## tetragonal germanium disulfide (space group I-42d, #122)
PET-OMAD-S (machine-learned potential) results
V/N: 23.4 Å³ per atom
experiment: volume 22.88 Å³/atom (diffraction)

## Pb2CGe (space group R3m, #160)
PET-MAD-S 1.6 (machine-learned potential) results
formation energy: 0.97 eV atom⁻¹

## ScInN2 (space group R-3m), (10-10) surface, 4.7 Å film
PBEsol results
E_vac − E_F: 3.72 eV

## CaAlAs (space group P3m1, #156), (11-20) surface plane, thickness t = 4.0 Å
r²SCAN results
remark: doubtful: it includes the strain energy of another functional's geometry
surface energy per unit area: 0.76 J m⁻²

## Sn3SSe5 (space group Cm, #8), two-dimensional structure, 2L
HSE06@PBE results
computed smallest direct gap: 1.366 eV
experiment: bulk Sn3SSe5 (alloy, P-3m1): optical gap 1.41 eV (300 K, piezoreflectance)

## TaMoC2 (space group P-6m2, #187), N atom occupying a C lattice site, 1 of 24 replaced
LDA results
remark: doubtful: it includes the strain energy of another functional's geometry
substitution energy E_sub: -2.54 eV

## ordered Ge2.5Si0.5N4 (space group Pm, #6), In atom occupying a Ge lattice site (site 1 of 5), 1 of 10 replaced
PBEsol results
lattice parameter along the a axis: 8.043 Å
cell length b: 3.082 Å
c: 8.095 Å
doped-site bond distance d_avg, averaged over the 4 nearest neighbours: 2.038 Å
relative change in mean atomic volume: 3.476 %

## LiAgTa2O6 (space group R3), neutral Ta-on-Ag antisite, 40-atom cell, from the pure elements
PBEsol results
energy of formation: -0.17 eV

## Si5C3Ge2 (space group Cm, #8), neutral Ge antisite on the Si site (site 3 of 3), 30-site supercell, all Δμ = 0 relative to the elemental phases
PBE+D3(BJ) results
remark: doubtful: it includes the strain energy of another functional's geometry
energy of formation: 0.75 eV

## Al (space group I4/mmm)
PBE results
lattice parameter along the a axis: 2.857 Å
c: 4.039 Å

## In2Ga3AlN6 (space group P3m1, #156), O atom occupying a N lattice site (site 3 of 6), 1 of 24 replaced
PBEsol results
lattice parameter along the a axis: 3.284 Å
c: 16.22 Å
doped-site bond distance d_avg, averaged over the 4 nearest neighbours: 2.105 Å
relative change in mean atomic volume: 0.749 %

## Ga2AlAs2Sb (space group Pmn2_1, #31), P atom occupying a Sb lattice site, 1 of 4 replaced
PBEsol results
lattice parameter along the a axis: 4.082 Å
cell length b: 12.24 Å
c: 5.745 Å
doped-site bond distance d_avg, averaged over the 4 nearest neighbours: 2.405 Å
relative change in mean atomic volume: -2.910 %